Calculated properties

ZrSnSe4 (P-3m1, no. 164) (ε_biax = +1.2% in the (0001) plane) was studied in PBE+D3(BJ), where its average volume per atom equals 25.3 A^3/atom.

Within GGA-PBE, La2WO6 (R-3, no. 148) is found to have an average volume per atom of 20.6 A^3/atom. In the lab, La2WO6 (Pmn21) shows a volume of 15.04 Å³/atom (298 K, diffraction).

ZnSnO3 (C2/m, no. 12) (+1% [010] uniaxial strain) was studied in rigid-ion Morse (force field), where its average volume per atom equals 12.2 A^3/atom.

Pb2SnTiO6 (Pmm2, no. 25) was studied in GGA-PBEsol, where its hole conductivity effective mass (directional harmonic mean) equals 0.562 mₑ.

Within GGA-PBEsol, RhCo7 (C2/m, no. 12) (+2% [001] uniaxial strain) is found to have an average volume per atom of 11.0 A^3/atom.

CaH12O6Br2 (P321, no. 150) (+0.5% [0001] uniaxial strain) was studied in HSE06@PBE, where its computed smallest direct gap equals 5.499 eV.

PdPtGeSi (Pm, no. 6) (ε_biax = +2% in the (001) plane) was studied in PET-OMAD-S (machine-learned potential), where its strain energy Es equals 7.990 meV atom⁻¹ and its average in-plane stress (tensile positive) equals 4.097 GPa.

Within revPBE+D3(BJ), NaP2BiSe6 (P2_1, no. 4) (ε_biax = +1% in the (001) plane) is found to have a computed bandgap of 1.68 eV.

Within LDA, α-Sn (Fd-3m) (+1% biaxial strain in the (111) plane, other dimensions held) is found to have a mean distance to the closest neighbouring atom of 2.819 Å, a minimum first-shell distance around Sn of 2.819 Å and a longest Sn bond length in the first coordination shell of 2.825 Å.

Within GGA-PBE, beta-brass (CuZn) (Pm-3m, no. 221) is found to have an average volume per atom of 13.1 A^3/atom. When it is measured, the volume is 12.77 Å³/atom (diffraction).

2H-ZnS (+2% biaxial strain in (0001), no Poisson relaxation) was studied in GGA-PBE, where its computed bandgap equals 1.94 eV. Experiment gives unstrained ZnS (2H, P63mc) a band gap of 3.91 eV (2 K, gap at Gamma).

In4Ga3P6As (Cm, no. 8) was studied in r²SCAN, where its hole conductivity effective mass (directional harmonic mean) equals 0.179 mₑ.

AuSbAsBr (R3m, no. 160) was studied in GGA-PBEsol, where its computed bandgap equals 0.00 eV.

Within GGA-PBE, MgCo16Al12 (I-43m, no. 217) is found to have an a-axis length of 8.967 Å.

Within PW91, alpha-cristobalite SiO2 (P4_12_12, no. 92) is found to have an average volume per atom of 15.6 A^3/atom. Experimentally, SiO2 (P41212) has a volume of 14.11 Å³/atom (10 K, diffraction).

Within r²SCAN, TiTaNb2Co8 (R3m, no. 160) (ε_biax = -1.5% in the (0001) plane) is found to have a relative change in the (0001) interplanar spacing of 1.078 %.

Within GGA-PBE, CuPt-ordered InGaSb2 (R3m, no. 160) (+2.4% biaxial strain in (0001), no Poisson relaxation) is found to have a mean distance to the closest neighbouring atom of 2.778 Å, a minimum first-shell distance around Sb of 2.717 Å and a longest Sb bond length in the first coordination shell of 2.894 Å.

Pd2Au (Cmcm) (at 8 GPa) was studied in EAM (force field), where its average volume per atom equals 14.8 A^3/atom.

Within LDA, Ta5MoC6 (C2/m) (at 10 GPa) is found to have a D(E) averaged from about 0.4 eV below to about 0.4 eV above EF of 0.328 states/eV per atom.

Si5Ge3Sn2 (R3m, no. 160) (ε_biax = +0.75% in the (0001) plane) was studied in GGA-PBE, where its average volume per atom equals 24.6 A^3/atom.

Within GGA-PBEsol, Zr4Co2In5 (P2/m, no. 10) (ε_biax = +1.5% in the (001) plane) is found to have an average volume per atom of 20.0 A^3/atom.

Within GGA-PBEsol, LaTiO2Te (P4/mmm) is found to have a formation enthalpy of -1.90 eV/atom.

Within r²SCAN, GdCo3B2 (P6/mmm, no. 191) (-1.5% [0001] uniaxial strain) is found to have a D(E) averaged from about 0.2 eV below to about 0.2 eV above EF of 0.335 states/eV per atom, a spin polarisation near the Fermi level of -4.56 % and a largest local spin magnetic moment μ_spin of 6.760 Bohr magnetons.

zinc-blende GaN (F-43m) was studied in r2SCAN+rVV10, where its bulk modulus B equals 200 GPa. Experiment gives GaN (wurtzite, P63mc) a bulk modulus of 187 GPa (high-pressure X-ray diffraction).

rock-salt NaCl (Fm-3m) was studied in HSE06@PBE, where its computed bandgap equals 6.51 eV. In the lab, NaCl (Fm-3m) shows a band gap of 8.97 eV.

NbWS2Se2 (P-6m2, no. 187) was studied in GFN1-xTB (tight binding), where its average volume per atom equals 17.4 A^3/atom.

TiSi3O8 (Cmmm, no. 65) was studied in GGA-PBEsol (remark: without LO-TO splitting), where its highest phonon wavenumber at q = 0 (without LO–TO splitting) equals 897 1/cm.

Within GGA-PBEsol, Fe4O3F5 (Amm2) (-2.25% uniaxial strain along [010], other dimensions held) is found to have a computed bandgap of 0.00 eV.

K3Ta2NbS9 (P4/mmm, no. 123) was studied in GGA-PBEsol, where its D(E) averaged from about 0.4 eV below to about 0.4 eV above EF equals 0.324 states/eV per atom.

TiAl (P-6m2, no. 187) (ε_biax = +3% in the (0001) plane) was studied in PET-OMat-S (machine-learned potential), where its strain energy Es equals 14.69 meV atom⁻¹ and its average in-plane stress (tensile positive) equals 4.166 GPa.

Within PBE+D3(BJ), Rb3Cl2Br (P-6m2, no. 187) is found to have a formation enthalpy of -2.18 eV/atom.

Within GGA-PBE, NdCoAuSi3 (P-6m2) (remark: not the ground state) is found to have a D(E) averaged from about 0.2 eV below to about 0.2 eV above EF of 1.119 states/eV per atom, a spin polarisation near the Fermi level of 49.20 % and a largest local spin magnetic moment μ_spin of 3.089 Bohr magnetons.